Simulation summary

[rev-vdW-DF2] InBNP (P-6m2, #187) (remark: without LO-TO splitting): highest optical phonon frequency at Γ = 462 1/cm
[PBE+U] Cs6V2O7 (P21/c): cell parameter a = 7.311 angstrom, length of lattice vector b = 10.07 angstrom, lattice constant c = 12.48 angstrom, ∠(a, c) of the conventional cell = 125.3 °
[PBEsol] MnTe (P6_3/mmc, #194), at 6 GPa: V/N = 18.3 Å3/atom [measured: MnTe (Fm-3m) at ambient pressure: volume 26.73 Å³/atom (diffraction)]
[r2SCAN] ordered AlP0.6As0.4 (R3m, #160), constrained to the Ga5P3As2 lattice: electron effective mass = 0.33 m0
[PBE] HfZr3O8 (Pm): calculated band-gap energy = 4.18 eV
[PBEsol] Hf2GeSiO8 (C2): mass density = 3.412 g/cc, mean nearest-neighbour distance = 1.722 angstrom, cell parameter a = 8.283 angstrom, length of lattice vector b = 8.298 angstrom, lattice constant c = 8.293 angstrom, ∠(a, c) of the conventional cell = 90.09 °
[SevenNet-l3i5 (machine-learned potential)] CoAlO3 (Pm-3m, #221) (remark: without LO-TO splitting): highest optical phonon frequency at Γ = 666 1/cm
[PBEsol] LuLaO3 (C2/m, #12), uniaxial strain ∥ [100]: -1%: V/N = 14.4 Å3/atom